Calculated properties

- MgCo2Zn3Si2 [P3m1]: MACE-MPA-0 (machine-learned potential) V/N 13.8 Å³/atom
- Ag2ScAlO4 [P2/m], m/n superlattice, m = 1, n = 1: DFT-PBEsol V/N 12.2 Å³/atom
- Al4Se3STe2 [Cm]: DFT-r2SCAN V/N 28.1 Å³/atom
- YCd3 [Fm-3m]: PET-OMAD-S (machine-learned potential) V/N 21.9 Å³/atom [observed: volume = 25.45 Å³/atom (diffraction)]
- Au6CuPdIn2 [P3m1], m/n superlattice, m = 2, n = 2: DFT-PBEsol V/N 18.9 Å³/atom
- WAl5 [P6322]: rSCAN V/N 15.1 Å³/atom
- SrAgBi [P63mc]: PET-MAD-S 1.6 (machine-learned potential) V/N 30.1 Å³/atom [observed: SrAgBi (P63/mmc): volume = 29.10 Å³/atom (diffraction)]
- antiperovskite Ca3SnO: SOGGA V/N 21.8 Å³/atom [observed: volume = 22.59 Å³/atom (diffraction)]
- GeSeS [Pc], m/n superlattice, m = 1, n = 1: rev-vdW-DF2 V/N 26.1 Å³/atom
- ordered AgAl0.5Ga0.5S2 [P3m1], m/n superlattice, m = 1, n = 1: DFT-HSE06 V/N 18.7 Å³/atom
- ordered ZnInAsSe0.5S0.5 [Pm], m/n superlattice, m = 2, n = 2: DFT-PBEsol V/N 24.7 Å³/atom
- Ta5Ru [Cmmm]: HISS V/N 17.0 Å³/atom
- CePt4 [I4/mmm]: optPBE-vdW V/N 19.1 Å³/atom
- SrFeCoP2 [I-4m2]: DFT-HSE06 V/N 16.0 Å³/atom
- Ba2CoGe [R3m]: PET-OMat-S (machine-learned potential) V/N 35.8 Å³/atom
- In4AlBP2Bi4 [C222], m/n superlattice, m = 1, n = 1: DFT (LDA) V/N 28.8 Å³/atom
- Pd2Pt2NiCu3 [P4mm], m/n superlattice, m = 1, n = 1: DFT (LDA) V/N 12.7 Å³/atom
- USb2O6 [C2/m]: HSE06+D3(BJ) V/N 14.5 Å³/atom [observed: volume = 14.96 Å³/atom (diffraction)]
- FePd2Ag [P4/mmm]: DFT-PBEsol V/N 14.4 Å³/atom
- Ag8InSbBi2 [P-4m2], 2 + 2 superlattice: PET-OMAD-S (machine-learned potential) V/N 20.3 Å³/atom
- rock-salt SnTe [Fm-3m]: DFT-PBEsol V/N 31.1 Å³/atom [observed: volume = 31.45 Å³/atom (diffraction)]
- Hf2Fe3As2 [R3m]: DFT-r2SCAN V/N 14.2 Å³/atom
- Sr2Ag2Pd2ZnGe3 [P-4m2], m/n superlattice, m = 1, n = 1: PET-OMAD-S (machine-learned potential) V/N 20.0 Å³/atom
- NbRuO4 [Pmn21], m/n superlattice, m = 2, n = 2: MACE-MPA-0 (machine-learned potential) V/N 11.8 Å³/atom
- Ba2Ca2SeSTe2 [P-1], 2 + 2 superlattice: DFT-r2SCAN V/N 33.6 Å³/atom
- 1T-MnSe2 [P-3m1]: rev-vdW-DF2 V/N 19.9 Å³/atom [observed: MnSe2 (Pa-3): volume = 22.02 Å³/atom (diffraction)]
- Ti6NiPt [F4132], m/n superlattice, m = 2, n = 2: DFT-r2SCAN V/N 15.4 Å³/atom
- TiAlB4 [P6/mmm], m/n superlattice, m = 2, n = 2: AM05 V/N 8.4 Å³/atom
- Ti3Ge [Cmcm]: DFT-PBEsol V/N 15.5 Å³/atom
- ordered Zr0.5Ti0.5MnCoGa [P-4m2], m/n superlattice, m = 1, n = 1: DFT-PBEsol V/N 12.9 Å³/atom
- CaPbCu4O6 [P21/m], m/n superlattice, m = 2, n = 2: DFT-PBEsol V/N 13.0 Å³/atom
- TlSnBi [P3m1]: mBEEF V/N 29.5 Å³/atom